DFT results

Formula	Space group	Case	Theory	Remark	Result	measured
Ag8Al2P	#12	-	DFT-r2SCAN	-	mass per unit volume 8.092 g/cc; mean nearest-neighbour (NN) spacing 2.620 Å; cell parameter a 17.27 Å; length of lattice vector b 4.341 Å; c lattice constant 5.357 Å; conventional unit-cell parameter β 104.3 °	-
PbCd2STe2	#44	+1% isotropic strain within the (001) plane	PET-OMAD-S (machine-learned potential)	-	E(ε) − E(0) 0.563 meV atom⁻¹; mean in-plane stress σ∥ (positive = tensile) 0.263 GPa	-
Fe2Pt5Zn	#139	AFM, alternating (001) planes	DFT-r2SCAN	-	magnetic moment 0.00 μB per atom	-
SrInVF6	#149	-	DFT-r2SCAN	-	directionally averaged hole effective mass (harmonic mean) 3.026 m_0; maximum spin magnetic moment on a single atom 1.856 μB	-
CdTiTeO6	#162	-	DFT-PBEsol	-	D(E) averaged from about 0.4 eV below to about 0.4 eV above EF 0.410 states/eV per atom; energy relative to the ordered P312 structure 179.8 meV atom⁻¹	-
HfAu4Zn	#12	-	DFT-r2SCAN	without LO-TO splitting	maximum zone-center phonon frequency (no LO-TO splitting) 165 cm^-1	-
Pt2PdFe3	#156	-	DFT-HSE06	-	E_f -0.26 eV/atom	-
C6H10Cl4N4Pt	#2	-	HSE06+D3	-	atomic volume 12.8 Å³/atom	volume 12.15 Å³/atom (293 K, diffraction)
CaSnO2	Pmmn	-	rev-vdW-DF2	-	atomic volume 18.5 Å³/atom	-
Fe2ZnGa	#139	-	AM05	doubtful: it includes the strain energy of another functional's geometry	E_f -0.09 eV/atom	-
Hg2Sn2S3Te	#99	-	DFT-r2SCAN	-	reflectance (589 nm) 42.94 %; refractive index at 589 nm 3.618; k at 589 nm 2.010; refractive index at 193 nm 1.219; k at 193 nm 1.699	-
BaVAs2O8	#12	-0.5% isotropic strain within the (001) plane	CHGNet 0.3.0 (machine-learned potential)	-	E(ε) − E(0) 0.200 meV atom⁻¹; mean in-plane stress σ∥ (positive = tensile) -0.423 GPa	-
Ba2SnIn	#8	-	PET-MAD-S 1.6 (machine-learned potential)	without LO-TO splitting	maximum zone-center phonon frequency (no LO-TO splitting) 155 cm^-1	-
wurtzite aluminum phosphide	-	-	DFT-HSE06	-	calculated minimum direct band gap 3.249 eV	AlP (cubic, F-43m): smallest direct gap 3.6 eV (4.2 K, at Γ point)
Pd2NiSi4	#12	[100] axis strained uniaxially by +1.6%	DFT-HSE06	-	D(E) averaged from about 0.2 eV below to about 0.2 eV above EF 0.266 states/eV per atom; E(ε) − E(0) 1.065 meV atom⁻¹; uniaxial stress (+ tensile, − compressive) 1.083 GPa	-
orthorhombic copper germanate	-	-	OFR2	doubtful: the run may have ended in a false, metastable or unconverged electronic or spin state	D(E) averaged from about 0.2 eV below to about 0.2 eV above EF 0.554 states/eV per atom; maximum spin magnetic moment on a single atom 0.000 μB	-